In2N5Sc3 (#12), under uniaxial strain of +1% in the [001] direction by PBEsol -> volume 11.8 Å³ per atom
WAl (Cmmm) by r2SCAN -> density of states within about 0.2 eV of the Fermi level 0.414 states/eV per atom
W3MoS5Se3 (P3m1) by rev-vdW-DF2 -> formation energy -0.83 eV per atom
H2O3Se (#1) by r²SCAN+D3(BJ) (remark: doubtful) -> hole mass (harmonic mean over directions) 2.636 m_e
B2 ruthenium monoaluminide, under uniaxial strain of -4.5% in the [001] direction by LDA -> volume 12.8 Å³ per atom [observed: unstrained RuAl (Pm-3m): volume 13.39 Å³/atom (diffraction)]
MnO2 (manganese(IV) oxide) (#102), biaxial ε∥ = -1.5%, (001) plane by r2SCAN -> largest spin moment on one atom 2.695 μB, mean in-plane stress, positive in tension -6.920 GPa [observed: unstrained MnO2 (P42/mnm): ordered moment 2.34 μB (for Mn)]
Co6NiPt (#187) by BLYP (remark: doubtful: it includes the strain energy of another functional's geometry) -> formation energy 0.03 eV per atom
Si3TiV4 (#140), biaxial ε∥ = -3%, (001) plane by SevenNet-0 (machine-learned potential) -> volume 13.0 Å³ per atom
GaPb3 (#194), biaxial ε∥ = +2%, (0001) plane by MACE-MPA-0 (machine-learned potential) -> energy relative to the unstrained cell 3.224 meV/atom, mean in-plane stress, positive in tension 0.841 GPa
alpha-alane (aluminium hydride), under uniaxial strain of -2% in the [0001] direction by PBE -> lowest optical phonon at the zone centre (negative if imaginary) 312.2 cm⁻¹
Ge7Si (#25), (001) biaxial strain, ε∥ = +1%, ε⊥ = 0 by LDA (remark: doubtful: so small a gap may close between the k-points) -> theoretical band gap 0.02 eV
As2BiMg3P (#187), under 1.5 GPa pressure by PET-OMAD-S+D3(BJ) (machine-learned potential) (remark: without LO-TO splitting) -> highest zone-center phonon frequency 441 cm⁻¹
MoSe8W3 (#187), under uniaxial strain of +2% in the [11-20] direction by LDA+SOC -> theoretical smallest direct gap 0.972 eV
FeO6Pb2Ta (#225), under uniaxial strain of -3% in the [001] direction by revPBE (remark: not the ground state) -> net magnetic moment 0.50 μB per atom
BrF5Li6 (#10), under 2 GPa pressure by LDA (remark: doubtful) -> hole mass (harmonic mean over directions) 0.550 m_e
BrCa2ClH2 (#99), biaxial ε∥ = -2%, (001) plane by GW (G0W0 from PBE) -> theoretical band gap 6.23 eV
cubic SrVO3 (Pm-3m) by PBE+U (remark: doubtful) -> largest spin moment on one atom 1.062 μB
TaWS4, sheet, -0.75% uniaxial strain in its plane, at right angles to a shortest lattice vector by MACE-MPA-0 (machine-learned potential) -> energy relative to the unstrained cell 0.585 meV/atom, uniaxial stress, positive in tension -0.804 N/m
zinc blende GeSi by r2SCAN (remark: without LO-TO splitting) -> highest zone-center phonon frequency 415 cm⁻¹ [observed: Si0.5Ge0.5 (diamond-type random alloy, Fd-3m): highest zone-centre phonon 490 cm⁻¹ (film, 300 K, Raman scattering)]
MgLa2O4 (I4/mmm), -0.8% biaxial strain in the (001) plane by LDA (VWN) (remark: doubtful) -> hole mass (harmonic mean over directions) 1.915 m_e
ZrAs (Fm-3m), +1% biaxial strain in the (001) plane by PW91 -> density of states within about 0.2 eV of the Fermi level 0.534 states/eV per atom, mean Fermi velocity 6.955 10⁵ m/s
C3Ge4Si7 (#44), under 5 GPa pressure by LDA -> volume 14.8 Å³ per atom
AlAs8Ga7 (#6) by GFN1-xTB (tight binding) -> volume 23.7 Å³ per atom
Al2PAs (R3m) by PET-OMAD-S (machine-learned potential) -> volume 21.6 Å³ per atom